r2SCAN meta-GGA gives ZrVCu₂Ga₄ [#99] a lattice constant a of 3.803 Å, a density of 7.504 g/cm³, a mean distance to the nearest neighbour of 2.598 Å and a mean distance from Cu to its 12 nearest neighbours of 2.658 Å.
HSE06 hybrid DFT gives a neutral Pt-on-Al antisite in CaPtAl [Pbcm] (24-atom cell, from the pure elements) (remark: doubtful: it includes the strain energy of another functional's geometry) a formation energy of 0.3 eV.
DFT (PBEsol) gives the neutral point defect Vac(Hf) in HfTiMoNi [#99] (32-atom host supercell, chemical potentials taken from the elemental phases) a formation energy of 3.7 eV.
r2SCAN+D3(BJ) predicts that TaNbSn3S7Se3 [Cm] has a density of 5.104 g/cm³, a mean distance to the nearest neighbour of 2.517 Å, a lattice constant a of 13.56 Å, a lattice constant b of 3.608 Å, a lattice constant c of 14.54 Å and a β of the conventional cell of 93.46 °.
As measured, undoped CuAlSe2 (chalcopyrite, I-42d) has a band gap of 2.7 eV (direct). HSE06 hybrid DFT predicts that the point defect In(Cu) in chalcopyrite CuAlSe₂ (25% In-doped) has a calculated widest gap near the Fermi level of 0.665 eV and a calculated gap between filled and empty levels of 0.073 eV.
DFT (PBEsol) predicts that Mo substituting for Ir in fcc Ir [Fm-3m] (1 in 27) has a substitution energy of -1.6 eV.
DFT (PBEsol) gives a neutral Al vacancy in a sheet of AlSCl (36-atom cell) (remark: doubtful) an electron affinity of 7.1 eV.
HSE06 hybrid DFT predicts that the point defect Bi(Ag) in Ag₂O₃ [#43] (1 out of 12) has a calculated widest gap near the Fermi level of 0.952 eV and a calculated gap between filled and empty levels of 0.372 eV.
r2SCAN+D3(BJ)-ATM gives the neutral point defect Vac(In) (next to 1 In, 2 S and 1 Se) in In₃GaSe₂S₂ [#8] (calculated in a cell of 24 atoms) a calculated widest gap near the Fermi level of 0.786 eV and a calculated gap between filled and empty levels of 0.000 eV.
Experiment gives VPt3 (Cu3Au type, Pm-3m) a saturation moment per atom of 0.0253 μB (atomically ordered). AM05 gives VPt₃ [#194] a magnetic moment of 0.1 μB/atom.
Experiment gives bulk KTaO3 (Pm-3m) a smallest direct gap of 4.15 eV (295 K, spectroscopic ellipsometry). HSE06 hybrid DFT predicts that the (001) surface of KTaO3 [C2/c] (10.5 Å film) has a calculated smallest direct gap of 5.286 eV.
r2SCAN meta-GGA predicts that the point defect Mo(Al) (12-fold site) in Fe₅Al₈ [#217] (1 out of 16) (remark: doubtful) has a substitution energy of 1.3 eV.
r2SCAN meta-GGA predicts that PtCd₂Ag₂ [#8] has a volume of 18 Å³/atom.
r2SCAN+rVV10 gives the neutral point defect Cᵢ in ScPd₅Te [#123] (28-atom host supercell, chemical potentials taken from the elemental phases) (remark: doubtful: it includes the strain energy of another functional's geometry) a formation energy of 2.9 eV.
DFT (PBEsol) gives the (010) face of K₂HgTe₂ [#12] (3.5 Å thick film) an electron affinity of 2.7 eV.
optPBE-vdW predicts that the (10-11) face of Ta₆Fe₇ [#166] (12.3 Å thick film) has a magnetic moment of 0.8 μB/atom.